[rVV10] Ge2 S1 Se2 Sn2 Te1 [No. 6], (2,2) superlattice: E_form = -0.33 eV per atom
[DFT-PBEsol] Pt: V/N = 15.1 Å³ per atom [measured: volume = 15.09 Å³/atom (diffraction)]
[DFT-PBEsol] Mo1 N2 Ta1 [No. 187]: calculated band gap E_g = 0.00 eV
[DFT-PBEsol] IrPt [R-3m], 1 + 1 superlattice: mean density of states in a window of roughly ±0.4 eV centred on E_F = 1.303 states/eV per atom, intraband plasma frequency ω_p (isotropic average) = 8.535 eV, intraband plasma frequency ω_p (E ∥ ab) = 8.370 eV, c-axis unscreened plasma energy = 8.855 eV, product of resistivity and electron mean free path, averaged over directions = 4.130 10⁻¹⁶ Ω m², in-plane ρ_0 × λ (⊥ c) = 4.258 10⁻¹⁶ Ω m²
[DFT-HSE06] Ge2SbBiSe5, sheet, two layers, parallel, Se over Se: calculated smallest direct gap = 0.948 eV
[PBE0] Al2 As2 Bi1 In2 Sb1 [No. 25], (1,1) superlattice (remark: doubtful: the step to a band edge, which was taken from another method's bands, may not hold here): calculated band gap E_g = 0.00 eV
[RPBE] Se1 Te1 W1, freestanding sheet: calculated band gap E_g = 1.45 eV
[DFT-PBEsol] B4 Co1 Fe2 Ni1 [No. 25], (1,1) superlattice: density = 7.361 g cm⁻³, mean nearest-neighbour distance = 1.956 Å, lattice constant a = 2.830 Å, b lattice parameter = 3.003 Å, c-axis lattice parameter = 7.233 Å, mean nearest-neighbour (NN) distance of cobalt for a coordination number of 7 = 2.091 Å
[DFT-PBEsol] Co1 Hf1 Ni1 [No. 115], (2,2) superlattice: net magnetization = 0.14 μ_B/atom
[optB88-vdW] Cd1 Ni1 O2 [No. 156]: mean density of states in a window of roughly ±0.4 eV centred on E_F = 0.528 states/eV per atom, spin polarization P close to the Fermi level = -69.97 %, largest local spin magnetic moment μ_spin = 1.530 Bohr magnetons
[rSCAN] CrPI, sheet, two layers, parallel, P over a hollow: mean density of states in a window of roughly ±0.2 eV centred on E_F = 0.494 states/eV per atom, spin polarization P close to the Fermi level = 99.88 %, largest local spin magnetic moment μ_spin = 2.633 Bohr magnetons
[PBE+D3(BJ)] Nb1 S2, freestanding sheet, bilayer, one layer rotated by 180°, S directly above Nb: WF = 6.10 eV